Computed values

| Crystal | Space group | System | Method | Remark | Result | measured |
|---|---|---|---|---|---|---|
| CaS₄Zn₃ | Amm2 | - | GGA-PBE | doubtful | hole mass (harmonic mean over directions) 0.545 m_e | - |
| GeNiRuSi | Pm | - | MACE-MPA-0 (machine-learned potential) | without LO-TO splitting | highest zone-center phonon frequency 350 cm⁻¹ | - |
| Cu₂GeMnS₄ | Pmn2₁ | +4.5% shear strain between [001] and [100] | GGA-PBE | - | mean distance to the nearest neighbour 2.297 Å; shortest distance from Cu to its first shell of neighbours 2.297 Å; longest distance from Cu to its first shell of neighbours 2.333 Å | - |
| Bi₂InSbTe₆ | - | 2D form | r²SCAN+D3(BJ) | doubtful | hole mass (harmonic mean over directions) 0.356 m_e | - |
| BiCuLaS₄ | I4mm | at 15 GPa | GGA-PBE | - | density of states within about 0.2 eV of the Fermi level 0.136 states/eV per atom | - |
| PtS₂Te₂W | Cm | - | PET-MAD-S 1.6 (machine-learned potential) | - | volume 23.2 Å³ per atom | - |
| AlBN2 | P3m1 | -3% uniaxial strain along [11-20] | GGA-PBEsol | - | mean transverse strain 0.834 % | - |
| CsO3Cl | P21/m | - | GGA-PBEsol | doubtful | lattice constant c 7.529 Å | - |
| B₂CoCr | Amm2 | - | PET-OMat-S (machine-learned potential) | - | shear modulus (Hill average) 157.7 GPa; Young's modulus (Hill average) 398.7 GPa; Poisson's ratio (Hill average) 0.264; longitudinal speed of sound in a polycrystal 8.544 km/s; transverse speed of sound in a polycrystal 4.837 km/s; elastic Debye temperature 795.3 K | - |
| Al₂N₇Sc₄Y | R3m | at 4 GPa | optB88-vdW | doubtful: the gap is so narrow that the bands may be crossed or inverted | calculated band gap 0.14 eV | - |
| AsO₅P | Cc | - | MACE-MPA-0 (machine-learned potential) | - | lowest optical phonon at the zone centre (negative if imaginary) 64.01 cm⁻¹ | - |
| Ga2PAs | R3m | - | LDA | - | volume 20.8 Å³ per atom | - |
| Si3GeSn2 | Imm2 | +1% biaxial strain in the (001) plane | PET-OMAD-S (machine-learned potential) | - | volume 25.1 Å³ per atom | - |
| SrCaZr2O6 | Cmmm | - | GGA-PBE | - | formation energy -3.24 eV per atom | - |
| rock-salt calcium sulphide | - | +1.5% biaxial strain in the (001) plane | GGA-PBE | - | volume 23.8 Å³ per atom | unstrained CaS (Fm-3m): volume = 23.03 Å³/atom (diffraction) |
| wolframite-type indium niobate | - | +3.6% shear strain between [001] and [010] | GGA-PBE | - | mean distance to the nearest neighbour 1.965 Å; shortest distance from O to its first shell of neighbours 1.894 Å; longest distance from O to its first shell of neighbours 2.204 Å | - |